Within r²SCAN+rVV10, tetragonal potassium tetrabromopalladate(II) (K2PdBr4) [P4/mmm, #123] is found to have an average volume per atom of 33 Å3/atom. When it is measured, the volume is 33.79 Å³/atom (diffraction).